Calculated properties

| formula | symmetry | system | functional | result | observed |
|---|---|---|---|---|---|
| Fe$_{2}$GaU$_{2}$ | P4/mbm, tetragonal | - | DFT (LDA) | electronic density of states near the Fermi level (within about 0.2 eV) 1.154 states/eV per atom | - |
| CuTe$_{8}$V$_{4}$ | F$\bar{4}$3m, cubic | - | DFT-PBEsol | calculated E$_{gap}$ 0.0 eV | - |
| Co9AgCu2 | P-1 | P-1 order with 67% unlike pairs | DFT-PBEsol | magnetic moment 1.2 μB per atom | - |
| MgCd3Zn2S6 | Cm | - | DFT-PBEsol | reciprocal of the direction-averaged inverse hole effective mass 0.447 m_e | - |
| BaAg2SiTe3Se | Cmm2 | - | hybrid DFT (HSE06) | electron effective mass 0.23 m_e | - |
| In2Al2STe3 | P3m1 | +2% biaxial strain in the (0001) plane | HSE06+D3 | out-of-plane strain normal to (0001) -1.294 % | - |
| CuGaSSe | P$\bar{4}$, tetragonal | - | PET-MAD-S 1.6 (machine-learned potential) | isotropic shear modulus μ (Hill approximation) 31.26 GPa; isotropic Young's modulus in the Voigt–Reuss–Hill (VRH) scheme 81.70 GPa; single-crystal elastic constant C11 95.58 GPa; single-crystal elastic constant C12 57.88 GPa; single-crystal elastic constant C13 57.90 GPa; single-crystal elastic constant C33 95.83 GPa | - |
| Li$_{3}$NbS$_{3}$Se | R3m, rhombohedral | - | PET-OMat-S (machine-learned potential) | softest optical mode frequency at q = 0 (negative if unstable) 73.24 cm^-1 | - |
| AsLaSbY | R3m, rhombohedral | - | DFT-PBEsol | average volume per atom 28 Å³/atom | - |
| GeSeTe | - | free-standing 2D crystal, biaxial in-plane strain ε = -1% | DFT-PBEsol | electronic density of states near the Fermi level (within about 0.2 eV) 0.652 states/eV per atom; strain energy per atom 2.617 meV/atom; average in-plane stress (tensile positive) -0.747 N/m | - |
| CrB-type NbB | Cmcm | +3% biaxial strain in the (010) plane | r2SCAN-L | average volume per atom 12 Å³/atom | unstrained NbB (Cmcm): volume 11.39 Å³/atom (diffraction) |
| AsAu$_{2}$PSr$_{2}$ | P$\bar{6}$m2, hexagonal | - | DFT-PBEsol | isotropic shear modulus μ (Hill approximation) 39.69 GPa; isotropic Young's modulus in the Voigt–Reuss–Hill (VRH) scheme 99.71 GPa; single-crystal elastic constant C11 161.2 GPa; single-crystal elastic constant C12 65.49 GPa; single-crystal elastic constant C13 30.16 GPa; single-crystal elastic constant C33 84.75 GPa | - |
| carbon dioxide (CO$_{2}$) | Pbcn, orthorhombic | at 3 GPa | r2SCAN-L | electron effective mass 0.77 m_e | - |
| CoFeIn | I4mm, tetragonal | - | AM05 | magnetic moment 1.3 μB per atom | - |
| Mn2Co4AlSn | R-3m | - | hybrid DFT (HSE06) | electronic density of states near the Fermi level (within about 0.2 eV) 0.428 states/eV per atom; degree of spin polarisation around E$_{F}$ -40.69 %; maximum atom-resolved spin moment 3.971 Bohr magnetons | - |
| Cd4ZnSe5 | I-4 | -3.6% biaxial strain in the (001) plane | DFT (r2SCAN) | reciprocal of the direction-averaged inverse hole effective mass 0.233 m_e; strain energy per atom 12.35 meV/atom; ⟨σ$_{∥}$⟩ (tension positive) -1.958 GPa | - |